B2PSb(11-20) slab (P3m1, #156), thickness t = 8.7 Å
functional: PBEsol
E_vac − E_VBM: 4.9 eV

Ta2O5(010) slab (Cmmm, #65), thickness t = 6.5 Å
functional: LDA
remark: doubtful: it includes the strain energy of another functional's geometry
surface energy per unit area: 1.0 J/m^2

ordered Al0.5In0.5N(11-20) slab (R3m, #160), thickness t = 9.9 Å
functional: PBEsol
electron affinity χ: 4.4 eV

SnSi5C6 (P3m1, #156), B(Si) center (site 1 of 5), 1 out of 15
functional: PBE
cell length a: 3.149 Å
lattice parameter c: 15.66 Å
mean dopant-site bond length (CN = 4): 1.765 Å
change in cell volume per atom: -2.228 %

ordered Mg0.2Cd0.8Te(100) slab (Imm2, #44), thickness t = 9.3 Å
functional: PBE
E_vac − E_VBM: 5.4 eV

CoCuGa3 (P3m1, #156)
functional: PBE
cell length a: 4.121 Å
lattice parameter c: 4.959 Å

ordered Ge0.5SiSn0.5C(11-20) slab (P3m1, #156), thickness t = 5.3 Å
functional: PBE
electron affinity χ: 4.4 eV

PtSSe (P3m1), neutral F interstitial, 24-atom cell, from the pure elements
functional: SevenNet-0+D3(BJ) (machine-learned potential)
E_form: -1.1 eV

beta-GaSe (P63/mmc), sheet, 2 layers
functional: HSE06@PBE
theoretical smallest direct gap: 2.311 eV
measured: bulk GaSe (P63/mmc): smallest direct gap 1.97 eV (powder, diffuse reflectance)

AuIn2AgSn (Amm2, #38)
functional: PBEsol
average volume per atom: 22 Å³ per atom

GaAl2As3(100) slab (Imm2, #44), thickness t = 8.1 Å
functional: HSE06@PBE
E_vac − E_VBM: 5.6 eV

HfZr2TiSi4 (Pm)
functional: PBEsol
N(E) within ~0.4 eV of EF: 0.348 states/eV per atom